- intermetallic ThAu₂ in P6/mmm, under 6 GPa pressure: PBEsol (remark: without LO-TO splitting) highest Γ-point phonon frequency 157 cm⁻¹
- titanium nitride TiN, (001) plane strained biaxially by +3.6%, remaining dimensions unchanged: MEAM (force field) (remark: without LO-TO splitting) highest Γ-point phonon frequency 503 cm⁻¹
- Cd3ZnS4 in P-43m, -0.5% biaxial strain in the (001) plane: PET-OMat-S (machine-learned potential) (remark: without LO-TO splitting) highest Γ-point phonon frequency 284 cm⁻¹
- lead hafnium niobium oxide Pb₂HfNbO₆ in Pmm2: MACE-MPA-0 (machine-learned potential) (remark: without LO-TO splitting) highest Γ-point phonon frequency 577 cm⁻¹
- CoAl in Pm-3m, on the lattice of CoSi: PBEsol (remark: without LO-TO splitting) highest Γ-point phonon frequency 388 cm⁻¹
- ordered GaP₀.₂₅As₀.₇₅ in Amm2: PBEsol (remark: without LO-TO splitting) highest Γ-point phonon frequency 340 cm⁻¹
- ordered ZnSe₀.₅Te₀.₅ in P3m1: Stillinger-Weber (force field) (remark: without LO-TO splitting) highest Γ-point phonon frequency 314 cm⁻¹
- intermetallic Co₂CuAl₂ in P3m1: MACE-MPA-0 (machine-learned potential) (remark: without LO-TO splitting) highest Γ-point phonon frequency 372 cm⁻¹
- Rb₂SiF₆ in Fm3̄m, [111] axis strained uniaxially by -0.5%: PBEsol (remark: without LO-TO splitting) highest Γ-point phonon frequency 713 cm⁻¹; vs experiment: unstrained Rb2SiF6 (Fm-3m): highest zone-centre phonon = 732 cm⁻¹ (powder, infrared absorption in Nujol mull)
- indium antimonide InSb: SCAN (remark: without LO-TO splitting) highest Γ-point phonon frequency 174 cm⁻¹; vs experiment: highest zone-centre phonon = 179.5 cm⁻¹ (300 K, THz-TDS and far-FTIR reflectivity)
- antifluorite Mg₂Pb, under uniaxial strain of +3% in the [001] direction, other dimensions fixed: PW91 (remark: without LO-TO splitting) highest Γ-point phonon frequency 192 cm⁻¹
- cuprite (Cu₂O), [001] axis strained uniaxially by +0.75%: rigid-ion Morse (force field) (remark: without LO-TO splitting) highest Γ-point phonon frequency 711 cm⁻¹; vs experiment: unstrained Cu2O (cuprite, Pn-3m): highest zone-centre phonon = 605 cm⁻¹ (single crystal, infrared reflectance with Kramers-Kronig transformation)
- calcium zinc oxide CaZnO₂ in P4̄m2: rigid-ion Morse (force field) (remark: doubtful: it relaxed to a cell whose proportions differ from the given one's by over 8%; without LO-TO splitting) highest Γ-point phonon frequency 596 cm⁻¹
- ordered Hf₀.₅Zr₀.₅O₂ in Cmmm, [001] axis strained uniaxially by +2%: PBE (remark: without LO-TO splitting) highest Γ-point phonon frequency 760 cm⁻¹
- wurtzite BP in P63mc, +3% uniaxial strain along [11-20], other dimensions held: MACE-MPA-0 (machine-learned potential) (remark: without LO-TO splitting) highest Γ-point phonon frequency 498 cm⁻¹; vs experiment: unstrained BP (zinc blende, F-43m): highest zone-centre phonon = 794 cm⁻¹ (300 K, Raman scattering)
- Al₂NP in Pmn2₁: PBEsol (remark: without LO-TO splitting) highest Γ-point phonon frequency 621 cm⁻¹
- berlinite (AlPO₄): PBEsol (remark: without LO-TO splitting) highest Γ-point phonon frequency 1199 cm⁻¹
- La2AgCuGe4 in P-4m2: MACE-MPA-0 (machine-learned potential) (remark: without LO-TO splitting) highest Γ-point phonon frequency 180 cm⁻¹
- molybdenum selenide MoSe₂, two-dimensional structure: LDA (remark: without LO-TO splitting) highest Γ-point phonon frequency 361 cm⁻¹
- rock-salt PbSe in Fm-3m, -1.6% biaxial strain in the (001) plane: PET-OMat-S (machine-learned potential) (remark: without LO-TO splitting) highest Γ-point phonon frequency 53 cm⁻¹; vs experiment: unstrained PbSe (NaCl type, Fm-3m): zone-centre TO phonon = 44 cm⁻¹ (77 K)
- HfSSe in P3m1: rev-vdW-DF2 (remark: without LO-TO splitting) highest Γ-point phonon frequency 294 cm⁻¹
- scandium indium aluminum nitride ScInAlN₃ in Imm2: PET-OMat-S (machine-learned potential) (remark: without LO-TO splitting) highest Γ-point phonon frequency 582 cm⁻¹
- 1T-PtS₂ in P3̄m1, ε_biax = -3.6% in the (0001) plane: LDA (remark: doubtful: it relaxed to a cell whose proportions differ from the given one's by over 8%; without LO-TO splitting) highest Γ-point phonon frequency 347 cm⁻¹; vs experiment: PtS2 (P-3m1): highest zone-centre phonon = 343 cm⁻¹ (film, Raman)
- CdZnSSe in P3m1, +2.4% uniaxial strain along [0001]: PBEsol (remark: without LO-TO splitting) highest Γ-point phonon frequency 269 cm⁻¹